Lu5Ga3O in No. 69, neutral Ga monovacancy (VGa) (9-fold site), calculated in a cell of 36 atoms | r2SCAN+rVV10 | mean density of states in a window of roughly ±0.4 eV centred on EF: 0.494 states/eV per atom
Ru2BiO6 in No. 162, neutral O monovacancy (VO), calculated in a cell of 27 atoms | HSE06 | mean density of states in a window of roughly ±0.4 eV centred on EF: 0.368 states/eV per atom
ScNi2Au in No. 123, neutral Sc antisite on the Au site (ScAu), calculated in a cell of 32 atoms | HSE06 | mean density of states in a window of roughly ±0.4 eV centred on EF: 0.262 states/eV per atom
Zr5AgSn3 in No. 193 | HSE06 | mean density of states in a window of roughly ±0.4 eV centred on EF: 0.561 states/eV per atom
NiSb2 in Pa-3, neutral Sb vacancy, 24-atom cell | PBEsol | mean density of states in a window of roughly ±0.4 eV centred on EF: 0.463 states/eV per atom
MnAuCu6 in No. 187, neutral Cu monovacancy (VCu) (site 1 of 2), calculated in a cell of 24 atoms | WC (remark: not the ground state) | mean density of states in a window of roughly ±0.4 eV centred on EF: 0.430 states/eV per atom | spin polarisation near the Fermi level: -27.28 % | total spin moment per cell: 12.09 μB | maximum spin magnetic moment on a single atom: 3.880 μB
WAl12 in Im-3, Ge substituting for W, 1 in 4 | HSE06 | mean density of states in a window of roughly ±0.4 eV centred on EF: 0.259 states/eV per atom
SrCaGaSi in Amm2 | OFR2 | mean density of states in a window of roughly ±0.4 eV centred on EF: 0.391 states/eV per atom
Mg3La3PdAu2 in No. 157, neutral Au monovacancy (VAu), calculated in a cell of 54 atoms | rSCAN | mean density of states in a window of roughly ±0.4 eV centred on EF: 0.826 states/eV per atom
NiAu5Cu6 in No. 65, neutral Au monovacancy (VAu) (site 1 of 3), calculated in a cell of 36 atoms | HISS | mean density of states in a window of roughly ±0.4 eV centred on EF: 0.210 states/eV per atom
CuAl2-type diiron boride | r2SCAN+rVV10 | mean density of states in a window of roughly ±0.4 eV centred on EF: 0.462 states/eV per atom | spin polarisation near the Fermi level: -44.26 % | maximum spin magnetic moment on a single atom: 2.496 μB; vs measured: ordered moment = 1.9 μB (tetragonal CuAl2-type, for Fe)
LaPt2ZnSi in No. 129, neutral La monovacancy (VLa), calculated in a cell of 30 atoms | PBEsol | mean density of states in a window of roughly ±0.4 eV centred on EF: 0.617 states/eV per atom
Ru5Rh2Al7 in No. 10 | BEEF-vdW | mean density of states in a window of roughly ±0.4 eV centred on EF: 0.631 states/eV per atom
ZrWMo2S8 in No. 156, In substituting for Mo (InMo) (site 2 of 2), 1-in-8 replacement | HSE06 | mean density of states in a window of roughly ±0.4 eV centred on EF: 0.156 states/eV per atom
Ti2CrPt9 in P4/mmm, Mo substituting for Cr, 1 in 4 | PBEsol | mean density of states in a window of roughly ±0.4 eV centred on EF: 0.707 states/eV per atom | spin polarisation near the Fermi level: 37.33 % | maximum spin magnetic moment on a single atom: 3.277 μB
MgScPd4Ga2 in No. 123, Ag substituting for Pd (AgPd), 1-in-16 replacement | HSE06 | mean density of states in a window of roughly ±0.4 eV centred on EF: 0.349 states/eV per atom